r2SCAN+U predicts that Ni3O4 [Fd-3m, cubic] has a volume of 10 Å³ per atom. DFT-r2SCAN gives a randomly mixed alloy of Ca3SrIrO6 [R-3c, rhombohedral] a volume of 13 Å³ per atom. DFT-r2SCAN predicts that a randomly mixed alloy of Bi0.375Y0.625VO4 [I4_1/amd, tetragonal] has a volume of 14 Å³ per atom. DFT-r2SCAN gives a randomly mixed alloy of V3Si0.25Ga0.75 [Pm-3n, cubic] a volume of 14 Å³ per atom. DFT-r2SCAN gives a randomly mixed alloy of Ca0.2Ba1.8CuO3 [Immm, orthorhombic] a volume of 17 Å³ per atom. As measured, Ca3Si2O7 (Ima2) has a volume of 13.35 Å³/atom (diffraction). DFT-r2SCAN gives kilchoanite (tricalcium disilicate) a volume of 13 Å³ per atom. DFT-r2SCAN predicts that a randomly mixed alloy of ZnSb1.5Ta0.5O6 [P4_2/mnm, tetragonal] has a volume of 11 Å³ per atom. r2SCAN+rVV10 predicts that MnTaS4 [C2/m] has a volume of 20 Å³ per atom. r2SCAN+rVV10 gives a randomly mixed alloy of ZnSnAs0.5Sb1.5 [I-42d, tetragonal] a volume of 29 Å³ per atom. r2SCAN+U predicts that a randomly mixed alloy of Ca0.125Sr0.875V3O7 [Pnma, orthorhombic] has a volume of 14 Å³ per atom. r2SCAN+rVV10 gives indium monofluoride [Pbcm, orthorhombic] a volume of 19 Å³ per atom. DFT-r2SCAN predicts that a randomly mixed alloy of ZnSi0.875Sn0.125P2 [I-42d, tetragonal] has a volume of 19 Å³ per atom. When MoS2 (R3m) is measured, the volume is 17.61 Å³/atom (diffraction). r2SCAN+rVV10 predicts that rhombohedral molybdenum disulfide has a volume of 18 Å³ per atom. DFT-r2SCAN gives BaIr2O6 [P-31m] a volume of 15 Å³ per atom. r2SCAN+rVV10 predicts that CoIrTe4 [P2/m, monoclinic] has a volume of 23 Å³ per atom. r2SCAN+rVV10 gives a random alloy of PbTe0.114S0.886 [Fm-3m] a volume of 27 Å³ per atom.